First-principles data

| formula | symmetry | system | theory | remark | result | experiment |
|---|---|---|---|---|---|---|
| TlLi2Cl3 | - | (010)-oriented film, about 8 Å thick (on the ordered crystal's own axes) | HISS+SOC | - | ionization energy 7.19 eV | - |
| VTiTa3C5 | No. 107 | neutral v_Ta center (site 3 of 3), 50-atom cell, from the pure elements | GGA-PBEsol | - | formation energy E_f 4.76 eV | - |
| Zr2AgSe4 | I41/amd | - | GGA-PBEsol | - | DOS near E_F (about ±0.4 eV) 0.430 states/eV per atom | - |
| CuAsO4 | No. 109 | (110) surface, 9.0 Å film | rSCAN | - | calculated energy band gap 0.20 eV | - |
| In2Zn2Au4Ca3 | No. 164 | neutral In_Zn center, 33-atom cell, from the pure elements | AM05 | doubtful: it includes the strain energy of another functional's geometry | formation energy E_f -0.31 eV | - |
| Ga2NbTa3 | No. 38 | - | PET-OMAD-S (machine-learned potential) | - | bulk elastic modulus 170 GPa | - |
| SnIn | No. 187 | (11-20) surface, 4.9 Å film | rVV10 | doubtful: the cells may differ in a second way, such as a distortion that only some of them made, so their differences needn't come from the stated change | E_vac − E_F 4.06 eV | - |
| TiMo3W2PtAl | Pm | - | r²SCAN | - | D_calc 12.43 g cm⁻³; mean nearest-neighbour distance 2.541 Å; cell parameter a 4.972 Å; cell parameter along the b axis 4.984 Å; c 4.989 Å; interaxial angle β in the conventional cell 90.10 ° | - |
| FeB4 | No. 194 | - | GGA-PBEsol | - | volume 7.0 A^3/atom | FeB4 (Pnnm): volume 7.28 Å³/atom (diffraction) |
| Al3PAs2 | No. 119 | (100) surface, 4.0 Å film | r²SCAN | - | electron affinity χ 3.68 eV | - |
| LaBa3O4 | No. 139 | - | SevenNet-l3i5 (machine-learned potential) | - | volume 21.4 A^3/atom | - |
| LaPd6Cu6 | C2/m | neutral Pd vacancy (site 3 of 3), 26-atom cell, from the pure elements | optB88-vdW | doubtful: it includes the strain energy of another functional's geometry | formation energy E_f 1.44 eV | - |
| Pd4Pt5Ru | No. 123 | (101) surface, 10.8 Å film | GGA-PBEsol | - | E_vac − E_F 5.11 eV | - |
| FeCaGe2O6 | No. 15 | (001) surface, 10.4 Å film | BLYP | - | ionization energy 2.99 eV | - |
| Ti4CrCN4 | C2/m | neutral N vacancy (next to 1 Cr and 5 Ti), 30-atom cell, from the pure elements | r²SCAN | not the ground state; doubtful: it includes the strain energy of another functional's geometry | formation energy E_f 2.86 eV | - |
| HgCd2Te3 | - | (010)-oriented film, about 14 Å thick ({110} on the underlying cubic axes), with Se for the outermost Te | r²SCAN | - | calculated smallest valence-to-conduction band gap at the same k-point 0.977 eV | - |
| Ba2Fe2OSe2F2 | I4/mmm | (100) surface, 8.2 Å film | HISS | - | largest single-site spin moment (m_max) 3.486 μB | - |
| Co2Mn3 | No. 12 | (110) surface, 8.8 Å film | PET-OMat-S (machine-learned potential) | - | surface energy σ 2.79 J/m2 | - |
| orthorhombic MnCsO4 | - | (001) surface, 4.0 Å film | r2SCAN+rVV10 | - | calculated smallest valence-to-conduction band gap at the same k-point 2.458 eV | - |
| α-FeSi2 | - | vanadium-on-silicon substitution, 1 in 16 | HSE | doubtful: the run may have ended in a false, metastable or unconverged electronic or spin state | DOS near E_F (about ±0.4 eV) 0.224 states/eV per atom | - |
| Tl2HgSiSe4 | I-42m | neutral H interstitial, 32-atom cell, from the pure elements | HSE | doubtful: it includes the strain energy of another functional's geometry | formation energy E_f 1.40 eV | - |
| Sc15Mo3N16F2 | P1 | far pair | HISS | - | DOS near E_F (about ±0.4 eV) 0.186 states/eV per atom | - |
| Ba3CaMg | Cmcm | (001) surface, 6.2 Å film | HSE | - | DOS near E_F (about ±0.2 eV) 0.981 states/eV per atom | - |
| Cd3Mg2STe4 | No. 8 | Sb_Mg center, 1 in 6 | DFT-LDA | doubtful | calculated largest gap near E_F 0.666 eV | - |